Simulation summary

1. YCu2GeAs in I4mm: DFT (r2SCAN) atomic volume 17.0 Å³/atom
2. tetragonal Ga2CuTi in P4/mmm, No. 123: PET-OMAD-S (machine-learned potential) atomic volume 14.0 Å³/atom
3. hexagonal NaGeSb in P63mc, No. 186, ε_biax = -1% in the (0001) plane: DFT (PBEsol) atomic volume 27.3 Å³/atom
4. hexagonal Pd6Ge2Si in P-6, No. 174: DFT (LDA) atomic volume 14.2 Å³/atom
5. SrCO3 in Imm2: MACE-MPA-0 (machine-learned potential) atomic volume 14.2 Å³/atom [measured: SrCO3 (Pnma): volume 12.95 Å³/atom (diffraction)]
6. trigonal IrAgTl2Cl6 in P-3m1, No. 164: PET-OMat-S (machine-learned potential) atomic volume 30.1 Å³/atom
7. trigonal Pt2SSe2Te in P3m1, No. 156: r2SCAN+rVV10 atomic volume 22.4 Å³/atom
8. TlAlPAs in Cc: MACE-MPA-0 (machine-learned potential) atomic volume 25.4 Å³/atom